Computed values

Zr3Mo2Si3 (P63/mcm); GGA-PBE; computed energy band gap 0.00 eV
TiTaGeSi3 (C2), at 4.5 GPa; GGA-PBE; density of electronic states g(E) within roughly 0.2 eV on either side of the Fermi level 0.260 states/eV per atom
Rh (metallic rhodium); optB88-vdW; density of electronic states g(E) within roughly 0.2 eV on either side of the Fermi level 1.365 states/eV per atom; ⟨vF⟩ 5.901 10⁵ m/s; GH 149.6 GPa; VRH Young's modulus 376.1 GPa; C11 408.5 GPa; C12 182.3 GPa [lab value: shear modulus 153 GPa, Young's modulus 379 GPa (fcc), C11 413 GPa (fcc, 300 K), C12 194 GPa (single crystal)]
Ba2BiNbO6 (P4/mmm), at 4.5 GPa; GGA-PBE; lattice parameter a 4.280 Å; length of lattice vector c 8.539 Å; density ρ 7.138 g/cc; average nearest-neighbor distance 2.248 Å; min. Nb–1NN distance 1.919 Å; longest Nb bond length in the first coordination shell 2.140 Å
TiWN2 (R-3m), at 4.5 GPa; GGA-PBE; density of electronic states g(E) within roughly 0.2 eV on either side of the Fermi level 0.533 states/eV per atom
Cu2AlGaO4 (P-3m1); GGA-PBE; bulk modulus 159 GPa
2H-germanium, started as lonsdaleite; RPBE; energy difference ΔE with respect to the P63/mmc phase 6.31 meV/atom
V3Co (Pm-3n), +0.8% biaxial strain in the (001) plane; GGA-PBEsol; atomic volume 12.3 Å^3/atom
ordered Mg0.25Cd0.5Hg0.25Te (Cm); GGA-PBEsol; density ρ 5.843 g/cc; average nearest-neighbor distance 2.800 Å; lattice parameter a 15.22 Å; b 4.598 Å; length of lattice vector c 7.922 Å; conventional unit cell angle β 100.1 deg
ordered ZnS0.6Se0.4 (R3m); GGA-PBEsol; atomic volume 20.5 Å^3/atom
ordered Hf0.75Ti0.25O2 (Pmm2), on the lattice of Hf3ZrO8; GGA-PBEsol; average nearest-neighbor distance 2.002 Å; mean Ti-site bond distance (CN = 4) 1.953 Å
Pb2LaTaO6 (C2/m); HSE06@PBE; computed smallest valence-to-conduction band gap at the same k-point 3.095 eV
cubic hafnium dioxide (Fm-3m); HSE06@PBE; computed smallest valence-to-conduction band gap at the same k-point 5.570 eV [lab value: HfO2 (monoclinic, P21/c): smallest direct gap 5.61 eV (powder, 300 K, diffuse reflectance)]
In2GaSb3 (P3m1); B3PW91 (remark: doubtful: the step to a band edge, which was taken from another method's bands, may not hold here); computed smallest valence-to-conduction band gap at the same k-point 0.528 eV
FePtGeSi (P2_1); GGA-PBE (remark: doubtful); density ρ 10.68 g/cc; average nearest-neighbor distance 2.373 Å; lattice parameter a 4.651 Å; b 4.671 Å; length of lattice vector c 5.051 Å; conventional unit cell angle β 94.59 deg
ScTiCo4 (F-43m); r²SCAN; density of electronic states g(E) within roughly 0.2 eV on either side of the Fermi level 1.001 states/eV per atom